CaC2O2N2 [R3c] by HSE06 → calculated VBM–CBM gap 5.2 eV
B1 CdSe by HSE06 → calculated VBM–CBM gap 0.3 eV; vs expt.: CdSe (P63mc): band gap 1.8 eV (295 K)
Cs2Sr3I8 [C2/m] by GW (G0W0@r2SCAN) → calculated VBM–CBM gap 6.5 eV
hexagonal Ir3RuEr2 [#194] by r²SCAN (remark: 4f levels left out) → calculated VBM–CBM gap 0.0 eV
Y3InO6 [R-3] by HSE06 → calculated VBM–CBM gap 5.2 eV; vs expt.: Y1.5In0.5O3 (alloy, Ia-3): band gap 4.7 eV (film, UV-vis transmission)
monoclinic Ca3K2Br8 [#12] by r2SCAN+rVV10 → calculated VBM–CBM gap 5.2 eV
chalcopyrite GaLiTe2 by GW (G0W0@HSE06) → calculated VBM–CBM gap 3.1 eV; vs expt.: band gap 2.41 eV
rhombohedral Ti2PbCaO6 [#146] by HSE06 → calculated VBM–CBM gap 3.5 eV
orthorhombic MgSrBaAs2 [#36] by r2SCAN+rVV10 → calculated VBM–CBM gap 1.2 eV
MgZnTeSe [R3m] by HSE06 → calculated VBM–CBM gap 2.5 eV
tetragonal MgAg2SiTe4 [#121] by r2SCAN+rVV10 → calculated VBM–CBM gap 1.0 eV
hcp Fe [#194] by r²SCAN → calculated VBM–CBM gap 0.0 eV; vs expt.: Fe (phase not stated): band gap 0 eV (a metal, no gap)